Calculated properties

When Cr1 Hf2 N5 Zr2 [Immm, no. 71] (ferromagnetic) is calculated with LDA, the total magnetic moment per atom is 0.24 μB/atom.
We ran BEEF-vdW on ordered Si1.5Sn0.5C [P3m1, no. 156] ((0001) plane strained biaxially by +0.75%) and found that its atomic volume is 15.8 A^3/atom.
We ran HSEsol on ScIr2Cd [Fm-3m] and found that its density of electronic states g(E) within roughly 0.2 eV on either side of the Fermi level is 0.360 states/eV per atom and its average electron speed at the Fermi level is 8.712 10⁵ m/s.
When AgBiSb2Te4 [Cmmm] is calculated with AM05, the density of electronic states g(E) within roughly 0.4 eV on either side of the Fermi level is 0.440 states/eV per atom.
We ran PET-OMat-S (machine-learned potential) on Ba2 Cd1 Cu2 Mg4 Zn1 [P4mm, no. 99] and found that its atomic volume is 26.1 A^3/atom.
We ran HISS+SOC on Al5 Pd1 Y1 [P4/mmm, no. 123] (+0.5% uniaxial strain parallel to [100]) and found that its theoretical E_g is 0.00 eV.
We ran HSE06 on Co2 Te1 [Cmcm, no. 63] and found that its density of electronic states g(E) within roughly 0.2 eV on either side of the Fermi level is 0.287 states/eV per atom, its spin polarisation near the Fermi level is 15.88 % and its maximum spin magnetic moment on a single atom is 1.916 μB.
When Ti3Co2Au3 [P-62m] (+2.25% shear strain between [11-20] and [0001]) is calculated with MACE-MPA-0 (machine-learned potential), the E_strain is 1.163 meV per atom and the tangential stress is 1.087 GPa.
We ran r²SCAN on stannite copper cadmium tin sulphide [I-42m, no. 121] (-0.5% uniaxial strain parallel to [110]) and found that its atomic volume is 21.2 A^3/atom.
We ran HSE06 on Be1 Cd3 Mg2 Te6 [P3m1, no. 156] ((0001) plane strained biaxially by -1.5%) and found that its theoretical E_g is 1.94 eV.
When Ca1 Co1 Sb2 [P4/nmm, no. 129] is calculated with LDA, the E_f is -0.53 eV/atom.
We ran PBEsol on Te4 Ti5 [I4/m, no. 87] and found that its atomic volume is 23.1 A^3/atom. In experiments on it, the volume is 21.65 Å³/atom (diffraction).
When La1 N4 Ni2 [I41/a, no. 88] is calculated with PBEsol, the E_f is 0.22 eV/atom.
When Cd4 Mg1 S3 Se2 [C2/m, no. 12] is calculated with PET-OMat-S (machine-learned potential), the lowest zone-center optical phonon frequency (negative if imaginary) is 53.43 1/cm.
We ran r²SCAN on platinous sulfide [P42/m, no. 84] ([100]–[001] shear strain: +2.25%) and found that its effective mass of electrons is 0.72 m_0.
When LaFe2Pb [P63/mmc] is calculated with MACE-MPA-0 (machine-learned potential) (remark: without LO-TO splitting), the highest optical phonon frequency at Γ is 218 1/cm.
When B2 NiTi is calculated with HSE06, the density of electronic states g(E) within roughly 0.2 eV on either side of the Fermi level is 0.708 states/eV per atom and the average electron speed at the Fermi level is 5.737 10⁵ m/s.
When In2 Mg3 N8 P2 Zn1 [P1, no. 1] (using the Mg3ZnGa2P2N8 cell parameters) is calculated with AM05, the effective mass of electrons is 0.33 m_0.
When Au2 Ti1 [I4/mmm, no. 139] (+1.5% (110) biaxial strain, out-of-plane dimension fixed) is calculated with PBEsol, the average nearest-neighbour interatomic distance is 2.805 angstrom, the shortest bond length from Ti to its first coordination sphere is 2.805 angstrom and the longest center-to-vertex distance in the Ti coordination polyhedron is 2.896 angstrom.
When As3 Cd3 Pb2 Sb3 Sn1 [Cm, no. 8] is calculated with r2SCAN+SOC (remark: doubtful: it includes the strain energy of another functional's geometry), the E_f is -0.06 eV/atom.
When Sr5Ga5Pb [P-6m2] is calculated with PET-MAD-S 1.6 (machine-learned potential), the bulk modulus K is 37 GPa.
We ran r2SCAN+D4 on ordered Mg0.8Zn0.2S [R-3m, no. 166] and found that its atomic volume is 17.1 A^3/atom.
When ordered LaGe0.25Si0.75 [Pmm2, no. 25] ((001) plane strained biaxially by -1.5%) is calculated with HISS, the theoretical E_g is 0.00 eV.
When Mo1 Ru3 [Pmm2, no. 25] (+2% uniaxial strain parallel to [010]) is calculated with PET-OMat-S (machine-learned potential), the atomic volume is 14.4 A^3/atom.